{"compound": "TiO2-II", "method": "vdW-DF-cx", "remark": "doubtful", "average electron effective mass [m₀]": 2.07, "experiment": "TiO2 (anatase, I41/amd): electron mass = 1 m_e (approximate)"}
{"compound": "alpha-LiGaO2", "method": "LDA (VWN)", "calculated energy band gap [eV]": 3.98, "experiment": "LiGaO2 (Pna21): band gap = 5.6 eV (powder, optical band gap)"}
{"compound": "InGa3AlPAs4", "space_group": "Cm", "method": "LDA", "remark": "doubtful: the result may owe much to the strain of another method's geometry", "calculated energy band gap [eV]": 0.36}
{"compound": "BaSrTi2O6", "space_group": "Amm2", "method": "PBEsol", "calculated energy band gap [eV]": 2.03, "experiment": "Ba0.5Sr0.5TiO3 (alloy, Pm-3m): optical gap = 3.2 eV (film, spin-coated at 8000 rpm on Si(100), annealed 850 C, reflectance Tauc plot)"}
{"compound": "PbLa2TiO6", "space_group": "R-3", "system": "at 4.5 GPa", "method": "PBE", "calculated minimum direct band gap [eV]": 2.095}
{"compound": "CoNi4Si10", "space_group": "I4/mmm", "method": "PBE", "mean atomic volume [Å3/atom]": 13.3}
{"compound": "rock-salt ScN", "system": "-1.5% (001) biaxial strain", "method": "PET-OMat-S (machine-learned potential)", "total energy per atom referenced to zero strain [meV/atom]": 7.267, "mean in-plane normal stress in the tension-positive convention [GPa]": -6.962}
{"compound": "SnSi4C5", "space_group": "Imm2", "system": "+1% (001) biaxial strain", "method": "HSE06@PBE", "calculated minimum direct band gap [eV]": 1.826}
{"compound": "TaNbRu2", "space_group": "P4/mmm", "method": "MACE-MPA-0 (machine-learned potential)", "incompressibility [GPa]": 202}
{"compound": "PI3", "space_group": "R-3", "system": "uniaxial [1-100] strain of -1.5%", "method": "rev-vdW-DF2", "mean atomic volume [Å3/atom]": 36.5}
{"compound": "TiMo3C4", "space_group": "C2/m", "system": "-0.5% (001) biaxial strain", "method": "PET-OMAD-S (machine-learned potential)", "total energy per atom referenced to zero strain [meV/atom]": 0.941, "mean in-plane normal stress in the tension-positive convention [GPa]": -2.997}
{"compound": "TlCr3TaO9", "space_group": "P-6c2", "method": "PBE+U", "magnetization M [Bohr magnetons per atom]": 0.43}
{"compound": "Hf3Zr3N4O6", "space_group": "Cm", "system": "sheared by +2.25% between the [001] and [100] axes", "method": "r²SCAN", "average electron effective mass [m₀]": 1.18}
{"compound": "Ge2Sc2SeTe4", "space_group": "Cm", "method": "PBEsol", "enthalpy of formation [eV/atom]": -0.74}
{"compound": "Pb3HfSnO7", "space_group": "I4mm", "method": "rSCAN", "average electron effective mass [m₀]": 0.50}
{"compound": "NiAs-type MnSb", "space_group": "P63/mmc", "method": "PBEsol", "magnetization M [Bohr magnetons per atom]": 1.38, "experiment": "saturation moment per atom = 1.76 μB (NiAs type)"}
{"compound": "MnB2", "space_group": "P6/mmm", "method": "r²SCAN", "electronic density of states near the Fermi level (within about 0.4 eV) [states/eV per atom]": 0.140, "maximum spin magnetic moment on a single atom [μ_B]": 2.806, "experiment": "ordered moment = 2.6 μB (for Mn, by neutron diffraction)"}
{"compound": "Mg3Co2Ga", "space_group": "Fd-3m", "method": "PBE", "a-axis length [Å]": 11.49}
{"compound": "ZrV2N3", "space_group": "P-3m1", "method": "PBEsol", "enthalpy of formation [eV/atom]": -1.37}
{"compound": "Pt2GeSi", "space_group": "P21/m", "method": "LDA", "remark": "doubtful: it includes the strain energy of another functional's geometry", "enthalpy of formation [eV/atom]": -0.59}
{"compound": "RbPdCoF5", "space_group": "Imma", "method": "PBE+U", "a-axis length [Å]": 6.531, "lattice constant b [Å]": 7.686, "cell parameter along the c axis [Å]": 10.74}
{"compound": "MnSn", "space_group": "P4/mmm", "method": "PET-OMat-S (machine-learned potential)", "mean atomic volume [Å3/atom]": 18.7}
{"compound": "AgKTa2S6", "space_group": "Cmmm", "method": "optB88-vdW", "electronic density of states near the Fermi level (within about 0.2 eV) [states/eV per atom]": 0.256}
{"compound": "SnSiGe2", "space_group": "P3m1", "system": "+3% uniaxial strain along [1-100]", "method": "PBE", "a-axis length [Å]": 4.263, "cell parameter along the c axis [Å]": 20.44, "ρ [g/cm³]": 4.614, "average nearest-neighbour interatomic distance [Å]": 2.512, "minimum distance from Si to its nearest neighbors [Å]": 2.424, "longest Si–X distance (X = first-shell neighbor) [Å]": 2.570}
{"compound": "Pb3CdSeTe3", "space_group": "Pmmm", "system": "uniaxial [010] strain of -2.4%", "method": "PBEsol", "tension-positive uniaxial stress [GPa]": -3.293}
{"compound": "TiC", "space_group": "P3m1", "method": "LDA", "electronic density of states near the Fermi level (within about 0.2 eV) [states/eV per atom]": 0.525}
{"compound": "Ga2SeS", "system": "sheet", "method": "AM05", "calculated minimum direct band gap [eV]": 2.426}
{"compound": "SnO2", "space_group": "P3221", "method": "r2SCANh", "calculated minimum direct band gap [eV]": 3.118, "experiment": "SnO2 (P42/mnm): band gap = 3.5 eV (n-type electrode)"}
{"compound": "double perovskite Ba2ScNbO6", "method": "LDA", "calculated minimum direct band gap [eV]": 2.634}
{"compound": "CuAl3", "space_group": "P4/mmm", "method": "WC", "remark": "doubtful: it includes the strain energy of another functional's geometry", "relative energy vs. the C2/m polymorph [meV/atom]": -48.79}
{"compound": "Li2BiNbO6", "space_group": "R3", "method": "PET-MAD-S 1.6 (machine-learned potential)", "remark": "without LO-TO splitting", "top zone-centre optical mode [cm^-1]": 789}
{"compound": "AlBAs2", "space_group": "I212121", "method": "LAK", "average electron effective mass [m₀]": 0.38}